Cr$_6$Co$_6$C in Fd$\bar{3}$m, #227
functional: PBE
largest spin moment on one atom: 0.000 μB

Hf2SSe3 in P-3m1, P-3m1 order with 12% unlike pairs
functional: PBE+D3(BJ)
energy relative to the P-3m1 order with 25% unlike pairs: -0.295 meV/atom

NbWSe$_3$S, 2D sheet, under an in-plane biaxial strain of +1.6%
functional: PBEsol
density of states within about 0.2 eV of the Fermi level: 0.573 states/eV per atom
energy relative to the unstrained cell: 6.155 meV/atom
mean in-plane stress, positive in tension: 2.068 N/m

C11b MoSi$_2$
functional: PBEsol
density: 6.347 g/cm³
mean distance to the nearest neighbour: 2.586 Å
lattice constant a: 3.190 Å
lattice constant c: 7.821 Å
shortest distance from Mo to another atom: 2.599 Å
experiment: density = 6.3 g/cm³ (theoretical (full) density), a = 3.2, c = 7.861 Å (tetragonal CaC2 type)

Ba$_2$ZrTiO$_6$ in Fm$\bar{3}$m, #225, under 10 GPa
functional: PBE
remark: doubtful
static dielectric constant: 66.3

alpha-Ga$_2$O$_3$, biaxial ε$_∥$ = -1.2%, (0001) plane
functional: PBEsol
remark: without LO-TO splitting
highest zone-center phonon frequency: 688 cm⁻¹
experiment: Ga2O3 (corundum, R-3c): highest zone-centre phonon = 686.7 cm⁻¹ (film, Raman scattering)

In$_4$SeS$_3$ in P3m1, #156
functional: PBE0@PBE
computed smallest direct gap: 2.044 eV

NbRuO$_4$ in Cmmm, #65
functional: LDA
lattice constant a: 6.435 Å
lattice constant b: 6.533 Å
lattice constant c: 3.074 Å
density: 6.629 g/cm³
mean distance to the nearest neighbour: 1.978 Å

MgZn$_4$Se$_5$ in R3m, #160
functional: SevenNet-l3i5 (machine-learned potential)
remark: without LO-TO splitting
highest zone-center phonon frequency: 301 cm⁻¹

3R-CaSi$_2$, input structure: variant 1 in space group R$\bar{3}$m
functional: PBE
computed band gap: 0.00 eV
experiment: band gap = 0 eV (3-layer polytype, metallic, no gap)

MnCr$_2$S$_4$ in C2/m, #12, +2.4% strain applied along the [010] axis
functional: PBEsol
volume: 16.0 Å³ per atom
experiment: unstrained MnCr2S4 (Fd-3m): volume = 18.45 Å³/atom (diffraction)

ordered ZnTe$_{0.25}$Se$_{0.25}$S$_{0.5}$ in Cm, #8
functional: revPBE
remark: doubtful
hole mass (harmonic mean over directions): 0.316 m_e